MACE-MPA-0 (machine-learned potential) predicts that Pt3Tl7 [Im-3m] has a Hill-averaged shear modulus GH of 15.50 GPa, a VRH-averaged elastic modulus E of 42.15 GPa, a single-crystal elastic constant C11 of 68.57 GPa, a single-crystal elastic constant C12 of 40.94 GPa, a single-crystal elastic constant C44 of 16.73 GPa and a Poisson's ratio (Voigt–Reuss–Hill average) of 0.360.
DFT-PBEsol gives Y3In4Al2 [C2/m] (remark: without LO-TO splitting) an ω_max(Γ) of 287 1/cm.
DFT-PBEsol predicts that ordered CdSe0.5Te0.5 [R3m] (remark: doubtful: the gap is so narrow that the bands may be crossed or inverted) has a calculated Eg (direct) of 0.111 eV.
DFT (LDA) gives Ca2Ge4Se3S3 [P2/m] a hole effective mass (harmonic mean over directions) of 0.204 m_0, a Hill-averaged shear modulus GH of 46.69 GPa, a VRH-averaged elastic modulus E of 114.0 GPa, a Poisson's ratio (Voigt–Reuss–Hill average) of 0.221 and a polycrystalline longitudinal sound velocity of 5.336 km s⁻¹.
DFT-PBEsol gives Fe6Pt5Ni [Immm] a density of states within about 0.4 eV of the Fermi energy of 0.784 states/eV per atom, a spin polarization near the Fermi level of -27.40 %, a Hill-averaged shear modulus GH of 106.7 GPa, a VRH-averaged elastic modulus E of 277.2 GPa, a largest atomic spin magnetic moment of 2.855 μB and a Poisson's ratio (Voigt–Reuss–Hill average) of 0.299.
LDA (VWN) gives Zr4N [Pm-3m] a density of states within about 0.2 eV of the Fermi energy of 0.832 states/eV per atom.
When Ni2MnSb (Fm-3m) is measured, the saturation moment per atom is 0.925 μB (low-temperature magnetization). DFT-r2SCAN predicts that Heusler Ni2MnSb [Fm-3m] has a magnetic moment per atom of 1.06 Bohr magnetons per atom.
PBEsol+DMFT predicts that CaCoNiGe2 [I-4m2] ((001) plane strained biaxially by -3%) has a largest persistent d-electron local moment in the paramagnet of 0.274 μB, a largest instantaneous d-shell magnetic moment of 1.409 μB and a ratio of the quasiparticle effective mass to the band mass of 1.354.
TM gives WNbSeTe3 [P3m1] (+1.5% shear strain between [1-100] and [11-20]) a density of states within about 0.4 eV of the Fermi energy of 0.496 states/eV per atom.
DFT-HSE06 predicts that MgIn2 [I4/mmm] has an incompressibility of 40 GPa.
DFT-r2SCAN predicts that SrPt4Sb6 [C2/c] has a V/N of 24.5 Å³/atom.
DFT-r2SCAN gives CdCoO2 [P4/mmm] a magnetic moment per atom of 0.75 Bohr magnetons per atom.